crystal; symmetry; functional; result; measured
Pt3S4; Fmmm; r2SCAN+rVV10; "shear modulus 17 GPa; Young's modulus 45 GPa"; -
Cu6AlSi; Pmm2; DFT (r2SCAN); volume 11.8 Å³/atom; -
Ca2FeOsO6; Cm; r2SCAN+U; density 6.13 g/cm³; -
Na3Li3Fe2F12 fluoride garnet; -; r2SCAN, at 300 K with vibrations; volume at 300 K with vibrations by r2SCAN 12.03 Å³ per atom; volume = 11.90 Å³/atom (diffraction)